DFT results

Within PET-MAD-S 1.6 (machine-learned potential), InAs in P4/mmm, #123 is found to have a volume of 23.9 Å³ per atom. In experiments on InAs (F-43m), the volume is 27.79 Å³/atom (diffraction). Within EAM (force field), Ni$_5$CuAl$_6$ in Cmmm, #65 (remark: without LO-TO splitting) is found to have a highest zone-center phonon of 317 cm⁻¹. ordered Na$_{0.75}$Li$_{0.25}$NbO$_3$ in C2, #5 (+0.75% biaxial strain parallel to (001)) was studied in DFT (r2SCAN), where its calculated smallest direct gap equals 4.272 eV. Within DFT (PBEsol), PbFCl in P63/mmc is found to have a hole mass (harmonic mean over directions) of 0.792 m_e. hcp Nb in P6$_3$/mmc, #194 was studied in SevenNet-l3i5 (machine-learned potential), where its volume equals 19.0 Å³ per atom. Experiment gives Nb (Im-3m) a volume of 18.56 Å³/atom (diffraction). CaMg$_2$PBi in P3m1, #156 (+2.4% biaxial strain parallel to (11$\bar{2}$0)) was studied in DFT (PBE), where its hole mass (harmonic mean over directions) equals 0.193 m_e. eta-MgZn2 in P63/mmc was studied in DFT (PBE), where its volume equals 16.8 Å³ per atom. When it is measured, the volume is 16.23 Å³/atom (diffraction). ordered Ge$_{0.25}$Si$_{0.75}$ in P$\bar{4}$m2, #115 was studied in DFT (PBEsol), where its bulk modulus equals 88 GPa. Within LAK, 2H-Ge is found to have a volume of 24.3 Å³ per atom. In experiments on Ge (Fd-3m), the volume is 22.64 Å³/atom (298 K, diffraction). TeF4 in P212121 was studied in PBE+D3(BJ), where its volume equals 16.0 Å³ per atom. As measured, TeF4 (P212121) has a volume of 16.07 Å³/atom (diffraction). Within DFT (PBE), YAlN$_2$ in C2/m, #12 is found to have a formation energy of -1.29 eV per atom. Within EAM (force field), CoPt3Al6 in P3m1 (remark: without LO-TO splitting) is found to have a highest zone-center phonon of 341 cm⁻¹. Within PBE+D3, ordered CdSe$_{0.5}$Te$_{0.5}$ in P3m1, #156 (+1.6% biaxial strain parallel to (0001)) is found to have a calculated band gap of 0.23 eV. Within PET-OMat-S (machine-learned potential), PbFe$_2$ZrO$_6$ in R3, #146 (remark: without LO-TO splitting) is found to have a highest zone-center phonon of 621 cm⁻¹. Ba$_2$LaNbO$_6$ in C2/m, #12 (+0.75% biaxial strain parallel to (010)) was studied in PET-OMat-S (machine-learned potential), where its volume equals 16.8 Å³ per atom. In the lab, unstrained Ba2LaNbO6 (C2/m) shows a volume of 15.61 Å³/atom (300 K, diffraction). Within CHGNet 0.3.0 (machine-learned potential), rocksalt YAs in Fm$\bar{3}$m, #225 (under uniaxial strain of -2.25% in the [001] direction) is found to have an energy relative to the unstrained cell of 3.754 meV/atom and a uniaxial stress, positive in tension of -2.399 GPa.